Computed values

(100)-oriented MgZr₂TiBi₂ surface (Immm), 6.3 Å film by PBEsol → calculated band gap 0.00 eV
tetragonal CsPbI₃ by revPBE+D3(BJ) → cell volume per atom 48.5 Å³ per atom [expt.: CsPbI3 (Pnma): volume = 47.46 Å³/atom (295 K, diffraction)]